Computed values

[PBE] CH2B2O2 (I212121): net magnetization = 0.00 μ_B/atom
[r²SCAN] Co4FeGa2W (I41/amd): average volume per atom = 12.1 A^3/atom
[r2SCAN+U] CrO4V (Pna21): maximum magnetic moment on an individual atom = 2.33 μ_B, net magnetization = 0.60 T, energy advantage of parallel spin alignment over the best alternative arrangement = 8.7 meV per magnetic atom [experiment: CrO4V (Cmcm): ordered moment = 2.1 μB (powder, for Cr, 4.2 K, low-resolution neutron diffraction)]
[PBE] CrHoO4 (I41/amd): G-modulus = 48 GPa, Young's modulus = 127 GPa
[r2SCAN+rVV10] SbF3 (C2/m): ρ = 3.88 g/cc, decomposition energy ΔEd (compound minus competing phases) = 118 meV atom⁻¹, cohesive energy = 3.76 eV atom⁻¹ [experiment: SbF3 (Ama2): cohesive energy = 352 kcal/mol (298 K); SbF3 (orthorhombic, Ama2): density = 4.379 g/cm³ (294 K)]
[r2SCAN+rVV10] Cs2Se4W (Pnma): ρ = 5.03 g/cc, decomposition energy ΔEd (compound minus competing phases) = -96 meV atom⁻¹, cohesive energy = 4.01 eV atom⁻¹
[r²SCAN] OV (C2/m): average volume per atom = 10.2 A^3/atom [experiment: OV (Fm-3m): volume = 8.74 Å³/atom (diffraction)]
[r²SCAN] Ga4Ti2Zr (I4/mmm): ρ = 6.68 g/cc, decomposition energy ΔEd (compound minus competing phases) = -6 meV atom⁻¹, cohesive energy = 4.36 eV atom⁻¹, total DOS at the Fermi energy = 0.62 per eV per atom
[r2SCAN+U] perovskite KO3U: ρ = 6.75 g/cc, decomposition energy ΔEd (compound minus competing phases) = -66 meV atom⁻¹
[HSE06] C2HfN4 (I4/mmm): average volume per atom = 10.9 A^3/atom
[r2SCAN+rVV10] F6HgSi (R-3): average volume per atom = 12.0 A^3/atom
[rev-vdW-DF2] Lu4O4SeTe (P-3m1): net magnetization = 0.00 μ_B/atom